DFT results

DFT (PBEsol) run on As2Hf3PRu3 (space group P-6, No. 174), biaxial ε_∥ = +3%, (11-20) plane finished: volume = 16 Å³ per atom
DFT (PBE) run on Hf3NbO8 (space group P2/m, No. 10) finished: volume = 13 Å³ per atom
DFT (r2SCAN) run on rhombohedral Sb (space group R-3m) finished: volume = 32 Å³ per atom; vs observed: volume = 29.99 Å³/atom (78 K, diffraction)
DFT (PBEsol) run on N5Sc3Y2 (space group R-3m, No. 166) finished: volume = 12 Å³ per atom